[HSE06 hybrid DFT] CdPbS₂ [No. 123]: density of states within about 0.4 eV of the Fermi level = 0.079 states/eV per atom, highest zone-centre vibration of the computed cell = 171.3 cm⁻¹, energy of mixing from PbS and CdS in the Fm-3m structure = 83.50 meV/atom
[DFT-LDA] K₂Rb₂SeTe [No. 160] (remark: doubtful): hole mass (harmonic mean over directions) = 2.198 m_e
[GW (G0W0 from r2SCAN)] Mg₃Cd₃Se₂Te₄ [No. 156], +0.5% isotropic strain within the (0001) plane: calculated band gap = 2.1 eV
[DFT-LDA] SbO₂F [No. 9]: calculated smallest direct gap = 1.186 eV
[rev-vdW-DF2] MgCd₃O₄ [No. 139] (remark: doubtful: it includes the strain energy of another functional's geometry): formation energy = -1.6 eV per atom
[PET-OMat-S+D3(BJ) (machine-learned potential)] Al₃PAs₂ [No. 156] (remark: without LO-TO splitting): highest zone-center phonon frequency = 436 cm⁻¹
[MACE-MPA-0 (machine-learned potential)] CuPt₃Al₈ [No. 221]: lowest optical phonon at the zone centre (negative if imaginary) = 97.83 cm⁻¹
[GGA-PBEsol] ScPO₄ [No. 65]: hole mass (harmonic mean over directions) = 1.919 m_e, shear modulus (Hill average) = 127.1 GPa, Young's modulus (Hill average) = 321.2 GPa, Poisson's ratio (Hill average) = 0.264, longitudinal speed of sound in a polycrystal = 9.866 km/s
[r2SCAN meta-GGA] Co₂PtPdSi₂ [No. 99], +1.5% axial strain in the [110] direction: volume = 13 Å³ per atom
[HSE06 hybrid DFT] CaMnRhP₂ [No. 119], -1% axial strain in the [100] direction: calculated band gap = 0.0 eV
[MS1] KAgAsCl₆ [No. 5] (remark: doubtful: it includes the strain energy of another functional's geometry): formation energy = -0.9 eV per atom
[HSE06 hybrid DFT] KYS₂ [No. 166]: calculated band gap = 3.3 eV [measured: KYS2 (R-3m): band gap = 4.01 eV (doped, band edge in photoluminescence excitation)]